Calculations on Nb4CN3 in P-3m1 with SevenNet-0 (machine-learned potential) yield a volume of 11.4 Å3/atom. Calculations on ZnCdNb2O7 in Imma with PBEsol yield a volume of 12.2 Å3/atom. With LDA, we obtain for Na2CaSnO4 in C2/m (-1.6% (010) biaxial strain) a volume of 11.9 Å3/atom. With PBE, we obtain for Cu2GaAlO4 in P2/m (pressure: 5 GPa) a volume of 10.5 Å3/atom. Calculations on B3 AlP (+0.8% (111) biaxial strain) with GFN1-xTB (tight binding) yield a volume of 21.7 Å3/atom. With CHGNet 0.3.0 (machine-learned potential), we obtain for cubic CsGeCl3 in Pm-3m a volume of 30.7 Å3/atom. Calculations on B20 CoGe in P213 with SevenNet-0 (machine-learned potential) yield a volume of 12.6 Å3/atom. When unstrained AlCu (C2/m) is measured, the volume is 14.03 Å³/atom (diffraction). Calculations on AlCu in P-6m2 (uniaxial [1-100] strain of +2%) with PET-MAD-S 1.6 (machine-learned potential) yield a volume of 13.4 Å3/atom. Calculations on CuZr in Cm with PBEsol yield a volume of 16.9 Å3/atom. Measurements on FeS2 (Pnnm) find a volume of 13.61 Å³/atom (diffraction). Calculations on marcasite FeS2 with PBE yield a volume of 13.5 Å3/atom. With PBEsol, we obtain for InGaAl2O6 in R3 (uniaxial [0001] strain of +2%) a volume of 9.9 Å3/atom. Calculations on AlB5As6 in Amm2 with GFN1-xTB (tight binding) yield a volume of 18.1 Å3/atom. With PBE, we obtain for Zn2SSe in Ima2 a volume of 21.8 Å3/atom. Measurements on Be4TeO7 (F-43m) at ambient pressure find a volume of 9.06 Å³/atom (diffraction). Calculations on Be4TeO7 in F-43m (pressure: 6 GPa) with PET-OMat-S (machine-learned potential) yield a volume of 9.1 Å3/atom. With LDA, we obtain for Cd3SeTe2 in P63mc a volume of 30.6 Å3/atom. Experimentally, Sr2CrN3 (P-1) at ambient pressure has a volume of 15.60 Å³/atom (173 K, diffraction). Calculations on Sr2CrN3 in P-1 (pressure: 3 GPa) with MS2 yield a volume of 15.1 Å3/atom. Calculations on Ba2ZrSnO6 in Fm-3m with PBEsol yield a volume of 14.3 Å3/atom. When unstrained Ba3Al2Si2 (Immm) is measured, the volume is 29.86 Å³/atom (diffraction). With r2SCAN, we obtain for Ba3Al2Si2 in Immm (+3% biaxial strain in the (100) plane) a volume of 33.2 Å3/atom. With SevenNet-l3i5 (machine-learned potential), we obtain for HfZrO4 in I41/a (uniaxial [001] strain of +1%) a volume of 11.6 Å3/atom. Calculations on Ga4TeSeS2 in P3m1 with PET-MAD-S 1.6+D3(BJ) (machine-learned potential) yield a volume of 24.2 Å3/atom. With GFN1-xTB (tight binding), we obtain for Ga4As3P in Pmm2 a volume of 23.6 Å3/atom. Calculations on TiSiO4 in Cmmm (uniaxial [001] strain of +3%) with revPBE yield a volume of 9.7 Å3/atom. Calculations on Sc2Ga2AlN5 in C2/m with MACE-MPA-0+D3(BJ) (machine-learned potential) yield a volume of 10.0 Å3/atom. Calculations on TaCu in C2/m (+2% (010) biaxial strain) with optB88-vdW yield a volume of 15.5 Å3/atom.